Calculated properties

DFT (PBEsol) gives KN<sub>3</sub> (space group #123) a V/N of 17.0 Å3/atom. Experiment gives KN3 (I4/mcm) a volume of 16.62 Å³/atom (diffraction).
HISS gives L12 Pt3In (space group Pm-3m) (-0.8% biaxial strain in the (111) plane) a V/N of 15.8 Å3/atom. In the lab, unstrained Pt3In (Pm-3m) shows a volume of 15.86 Å³/atom (diffraction).
r2SCAN meta-GGA gives ordered Na<sub>2</sub>SnSe<sub>1.5</sub>S<sub>0.5</sub>Te (space group #1) a VRH shear modulus G of 5.82 GPa, a polycrystalline Young's modulus (Hill) of 15.97 GPa, a Poisson's ratio (Voigt–Reuss–Hill average) of 0.372, a v<sub>L</sub> (polycrystal) of 2.872 km s⁻¹ and a transverse wave speed c<sub>T</sub> in a polycrystalline solid of 1.295 km s⁻¹.
r2SCAN meta-GGA predicts that La<sub>5</sub>YAu<sub>4</sub>In<sub>2</sub> (space group #107) (remark: without LO-TO splitting) has a top zone-centre optical mode of 142 1/cm.
r2SCAN0 predicts that ordered Cs<sub>0.25</sub>Rb<sub>0.75</sub>Sr<sub>0.5</sub>Ca<sub>0.5</sub>As (space group #42) (under an applied pressure of 1.5 GPa) has a computed band gap E<sub>g</sub> of 2.83 eV.
r2SCAN+SOC gives SrCo2In2 (space group I4/mmm) (on the lattice of SrIr2In2) an electronic density of states near the Fermi level (within about 0.2 eV) of 0.866 states/eV per atom, a highest spin magnetic moment among all atomic sites of 1.807 Bohr magnetons and a maximum on-site orbital magnetic moment (absolute value) of 0.117 Bohr magnetons.
PET-OMat-S (machine-learned potential) predicts that Pd4GeSi (space group P4/mmm) has a V/N of 16.3 Å3/atom.
DFT (PBEsol) gives Ti<sub>3</sub>Si<sub>4</sub>C<sub>7</sub> (space group #160) a ΔH<sub>f</sub> of -0.14 eV/atom.
DFT (PBEsol) gives ScAuO<sub>2</sub> (space group #166) a lowest q = 0 optical phonon frequency ν<sub>opt</sub> (minus sign if imaginary) of 111.1 1/cm, an average ε<sub>∞</sub> of 7.619, a Tr(κ<sub>L</sub>)/3 at room temperature of 10.60 W/m·K, a directionally averaged lattice thermal conductivity at room temperature without isotope scattering of 10.60 W/m·K and a static refractive index n(0) averaged over directions of 2.760.
WC predicts that Ca<sub>2</sub>Cu<sub>2</sub>Sn (space group #65) (remark: doubtful: it includes the strain energy of another functional's geometry) has a ΔH<sub>f</sub> of -0.34 eV/atom.
r2SCAN meta-GGA gives Ti<sub>5</sub>VAl<sub>2</sub>C<sub>4</sub> (space group #164) a ΔH<sub>f</sub> of -0.87 eV/atom.
r2SCAN+D3(BJ)-ATM gives K<sub>3</sub>BP<sub>2</sub> (space group #15) a computed band gap E<sub>g</sub> of 2.04 eV.
HSE06 hybrid DFT gives Sr<sub>2</sub>SnO<sub>4</sub> (space group #55) a ΔH<sub>f</sub> of -2.40 eV/atom.
r2SCAN meta-GGA gives Y2RuNi (space group P4/mmm) an intrinsic resistivity at 300 K of 8.6 micro-ohm cm.
PET-OMat-S (machine-learned potential) gives K<sub>3</sub>MgCdBiO<sub>6</sub> (space group #5) (keeping the K<sub>3</sub>MgCoBiO<sub>6</sub> lattice) a lowest q = 0 optical phonon frequency ν<sub>opt</sub> (minus sign if imaginary) of 95.57 1/cm.
vdW-DF3-opt1 predicts that ordered Hf<sub>0.5</sub>Ti<sub>0.5</sub>Zn (space group #225) has a lowest q = 0 optical phonon frequency ν<sub>opt</sub> (minus sign if imaginary) of 171.2 1/cm.
r2SCAN meta-GGA predicts that Sr<sub>4</sub>PtPd (space group #12) (keeping the Ba<sub>4</sub>PtPd lattice) (remark: without LO-TO splitting) has a top zone-centre optical mode of 112 1/cm.
PET-OMat-S (machine-learned potential) predicts that TaZr3C2N2 (space group P-6m2) has a bulk modulus of 239 GPa.
HSE06 hybrid DFT predicts that ZnSeF (space group C2) (+0.8% biaxial strain in the (001) plane) has a lowest q = 0 optical phonon frequency ν<sub>opt</sub> (minus sign if imaginary) of 62.90 1/cm.
HSE06 hybrid DFT gives CsAlF4 (space group P4/mmm) (on the lattice of RbAlF4) a computed band gap E<sub>g</sub> of 9.70 eV.
WC gives Ti<sub>4</sub>PtZn (space group #65) an electronic density of states near the Fermi level (within about 0.2 eV) of 0.885 states/eV per atom.
DFT (PBEsol) predicts that InNbS<sub>4</sub> (space group #13) (remark: doubtful: differences from other cells or methods may come from unequal k-meshes, smearings or other settings) has a max. Γ phonon freq. (computed cell) of 381.5 1/cm.
r2SCAN meta-GGA gives Ga<sub>2</sub>AlBN<sub>4</sub> (space group #111) a lowest q = 0 optical phonon frequency ν<sub>opt</sub> (minus sign if imaginary) of 217.2 1/cm, a Tr(κ<sub>L</sub>)/3 at room temperature of 79.07 W/m·K, a κ<sub>L</sub> (⊥ c, 300 K) of 84.81 W/m·K, a lattice contribution to the c-axis thermal conductivity at room temperature of 67.58 W/m·K and a directionally averaged lattice thermal conductivity at room temperature without isotope scattering of 85.39 W/m·K.
SevenNet-l3i5 (machine-learned potential) predicts that SrLaAg2Ge2 (space group P-3m1) has a VRH shear modulus G of 25.37 GPa, a polycrystalline Young's modulus (Hill) of 65.45 GPa, an elastic modulus C<sub>11</sub> of 113.6 GPa, an elastic modulus C<sub>12</sub> of 51.86 GPa, an elastic modulus C<sub>13</sub> of 34.41 GPa and an elastic modulus C<sub>33</sub> of 50.10 GPa.
DFT (PBEsol) gives HfZrSnC (space group #187) a ΔH<sub>f</sub> of -0.87 eV/atom.
r2SCAN meta-GGA gives Ag<sub>2</sub>ZnPbS<sub>4</sub> (space group #82) (ε<sub>biax</sub> = -1.5% in the (001) plane) (remark: doubtful: the gap is so narrow that the bands may be crossed or inverted) a computed lowest direct bandgap of 0.038 eV.
r2SCAN meta-GGA predicts that Ta<sub>2</sub>NbSb (space group #131) has an electronic density of states near the Fermi level (within about 0.2 eV) of 0.425 states/eV per atom.
PET-MAD-S 1.6 (machine-learned potential) predicts that InGa<sub>2</sub>PBi<sub>2</sub> (space group #156) has a ΔH<sub>f</sub> of -0.05 eV/atom.
DFT (PBEsol) gives Y<sub>3</sub>Sb<sub>2</sub>Te (space group #164) a lowest q = 0 optical phonon frequency ν<sub>opt</sub> (minus sign if imaginary) of 82.92 1/cm.
PET-MAD-S 1.6 (machine-learned potential) gives ordered Zn<sub>0.2</sub>Hg<sub>0.8</sub>Te (space group #160) a V/N of 34.1 Å3/atom.
DFT (PBEsol) predicts that Sc<sub>3</sub>S<sub>2</sub> (space group #166) has an electronic density of states near the Fermi level (within about 0.2 eV) of 0.951 states/eV per atom, a VRH shear modulus G of 47.99 GPa, a polycrystalline Young's modulus (Hill) of 122.1 GPa, an elastic modulus C<sub>11</sub> of 160.5 GPa, an elastic modulus C<sub>12</sub> of 35.23 GPa and an elastic modulus C<sub>13</sub> of 64.39 GPa.
DFT (PBEsol) gives CsBiTe<sub>2</sub> (space group #160) an elastic modulus C<sub>33</sub> of 48.66 GPa, an elastic modulus C<sub>44</sub> of 16.92 GPa, a Poisson's ratio (Voigt–Reuss–Hill average) of 0.281, a v<sub>L</sub> (polycrystal) of 2.698 km s⁻¹, a transverse wave speed c<sub>T</sub> in a polycrystalline solid of 1.489 km s⁻¹ and a Debye temperature Θ<sub>D</sub> from the average sound velocity of 144.7 K.